Computed values

formula & space group & system & method & result & experimental value \\
\hline
SnSi4C5 & R3m & As substituting for C (site 4 of 5), 1 in 15 & PBE & length of lattice vector a 3.241 Å; lattice parameter c 40.04 Å; average bond length at the dopant site (4 nearest neighbors) 2.290 Å; relative variation of the volume per atom 4.658 % & - \\
H4FeO2Cl2 & C2/m & - & PBE & length of lattice vector a 7.956 Å; b lattice parameter 8.401 Å; lattice parameter c 3.723 Å; lattice angle β of the conventional cell 105.0 degrees & a = 7.352, b = 8.561, c = 3.637 Å (298 K, X-ray powder diffraction, on the paper's own axes) \\
ordered In$_{0.2}$Al$_{0.8}$Sb & #8 & Ge at the Sb position (Ge$_{Sb}$) (site 5 of 5), 1 of 15 replaced & r2SCAN & length of lattice vector a 7.614 Å; b lattice parameter 4.400 Å; lattice parameter c 18.16 Å; average bond length at the dopant site (4 nearest neighbors) 2.522 Å; relative variation of the volume per atom -1.654 % & - \\
ordered CdSe$_{0.2}$Te$_{0.8}$ & #8 & Li at the Cd position (Li$_{Cd}$) (site 3 of 5), 1 of 15 replaced & PBEsol & length of lattice vector a 7.829 Å; b lattice parameter 4.522 Å; lattice parameter c 18.65 Å; average bond length at the dopant site (4 nearest neighbors) 2.680 Å; relative variation of the volume per atom -1.330 % & - \\
TaW$_5$N$_6$ & #156 & O at the N position (O$_{N}$) (site 1 of 6), dopant: O, 5.56% & r2SCAN & length of lattice vector a 2.931 Å; lattice parameter c 19.27 Å; average bond length at the dopant site (4 nearest neighbors) 2.173 Å; relative variation of the volume per atom -0.110 % & - \\
LiH$_2$OBr & #63 & - & PBEsol & length of lattice vector a 8.020 Å; b lattice parameter 7.840 Å; lattice parameter c 7.778 Å & a = 8.062, b = 7.994, c = 7.946 Å (diffraction, on the paper's own axes) \\
Cu$_2$InAlO$_4$ & #164 & - & PBEsol & length of lattice vector a 3.069 Å; lattice parameter c 11.54 Å; crystal density 5.875 g/cm^3; average nearest-neighbor distance ⟨d$_{NN}$⟩ 1.893 Å; shortest interatomic distance 1.835 Å & - \\
ordered ScTe$_{0.5}$Se$_{0.5}$ & #156 & S at the Te position (S$_{Te}$) (site 2 of 3), 1 of 9 replaced & PBE+D3(BJ) & length of lattice vector a 3.842 Å; lattice parameter c 22.03 Å; average bond length at the dopant site (6 nearest neighbors) 2.617 Å; relative variation of the volume per atom -1.673 % & - \\
Ti2CN & R-3m & - & PBEsol & length of lattice vector a 3.001 Å; lattice parameter c 14.76 Å & - \\
rock-salt ZrC & Fm-3m & - & PBE & length of lattice vector a 4.710 Å; crystal density 6.564 g/cm^3; average nearest-neighbor distance ⟨d$_{NN}$⟩ 2.355 Å; shortest interatomic distance 2.355 Å & a = 4.7 Å, density 6.63 g/cm³ (NaCl type, theoretical density) \\
Ti$_2$SnCN$_2$ & #156 & - & PBEsol & length of lattice vector a 3.095 Å; lattice parameter c 7.691 Å & - \\
fergusonite YNbO$_4$ & - & N at the O position (N$_{O}$) (4-fold site), dopant: N, 12.5% & PBE & length of lattice vector a 7.089 Å; b lattice parameter 11.13 Å; lattice parameter c 5.074 Å; mean dopant–nearest-neighbour distance 1.979 Å; relative variation of the volume per atom 1.054 % & - \\
W$_2$MoS$_5$Se & #8 & - & r2SCAN+D3(BJ) & length of lattice vector a 12.63 Å; b lattice parameter 3.192 Å; lattice parameter c 9.672 Å; crystal density 7.058 g/cm^3; average nearest-neighbor distance ⟨d$_{NN}$⟩ 2.413 Å; lattice angle β of the conventional cell 122.0 degrees & - \\
alpha-cristobalite GeO2 & P41212 & B substituting for Ge, 1 in 8 & PBE & length of lattice vector a 5.022 Å; lattice parameter c 7.104 Å; average bond length at the dopant site (4 nearest neighbors) 1.472 Å; relative variation of the volume per atom -5.051 % & - \\
MgO & - & - & r2SCAN & length of lattice vector a 4.204 Å; crystal density 3.602 g/cm^3; average nearest-neighbor distance ⟨d$_{NN}$⟩ 2.102 Å; shortest interatomic distance 2.102 Å & a = 4.211 Å (periclase, powder, from nitrate calcined at 700 C, 90 nm crystallites), density 3.58 g/cm³ (Irtran 5) \\
rutile-type SiO$_2$ & - & - & LDA & length of lattice vector a 4.163 Å; lattice parameter c 2.673 Å & a = 4.179, c = 2.665 Å (powder) \\
Sn$_3$S$_4$Se$_2$ & #164 & I at the Se position (I$_{Se}$), dopant: I, 25% & PBE+D3(BJ) & length of lattice vector a 3.752 Å; lattice parameter c 17.79 Å; average bond length at the dopant site (3 nearest neighbors) 3.091 Å; relative variation of the volume per atom 2.474 % & - \\
Ga$_4$P$_2$AsSb & #156 & - & PBE & length of lattice vector a 4.047 Å; lattice parameter c 13.38 Å & - \\
HfTaSe$_4$ & #10 & - & PBE+D3(BJ) & length of lattice vector a 6.079 Å; b lattice parameter 3.562 Å; lattice parameter c 6.193 Å; crystal density 8.362 g/cm^3; average nearest-neighbor distance ⟨d$_{NN}$⟩ 2.613 Å; lattice angle β of the conventional cell 90.11 degrees & - \\
ordered GeS$_{0.25}$Te$_{0.75}$ & #8 & Ga at the Ge position (Ga$_{Ge}$) (site 1 of 3), dopant: Ga, 4.17% & r2SCAN & length of lattice vector a 11.90 Å; b lattice parameter 8.129 Å; lattice parameter c 4.404 Å; mean dopant–nearest-neighbour distance 2.489 Å; relative variation of the volume per atom -0.494 % & - \\
ordered Al$_{0.5}$Ga$_{0.5}$As & #8 & Ge at the Ga position (Ge$_{Ga}$) (site 3 of 3), 1 of 9 replaced & PBEsol & length of lattice vector a 14.93 Å; b lattice parameter 4.035 Å; lattice parameter c 9.575 Å; average bond length at the dopant site (4 nearest neighbors) 2.503 Å; relative variation of the volume per atom 0.691 % & - \\
Ge11Si & P1 & - & PBEsol & length of lattice vector a 8.014 Å; b lattice parameter 8.015 Å; lattice parameter c 10.58 Å & - \\
CuAlPBr & #160 & - & rev-vdW-DF2 & length of lattice vector a 3.754 Å; lattice parameter c 20.40 Å; crystal density 4.030 g/cm^3; average nearest-neighbor distance ⟨d$_{NN}$⟩ 2.368 Å; average layer spacing d$_{avg}$ 6.801 Å & - \\
HfSiC$_2$ & #156 & Ga at the Si position (Ga$_{Si}$) (site 1 of 2), dopant: Ga, 25% & PBE & length of lattice vector a 3.363 Å; lattice parameter c 11.07 Å; average bond length at the dopant site (4 nearest neighbors) 2.040 Å; relative variation of the volume per atom 2.251 % & - \\